lanthanum copper oxysulfide [P4/nmm] / PBE / average volume per atom 17.1 Å³ per atom [measured: volume 17.00 Å³/atom (diffraction)]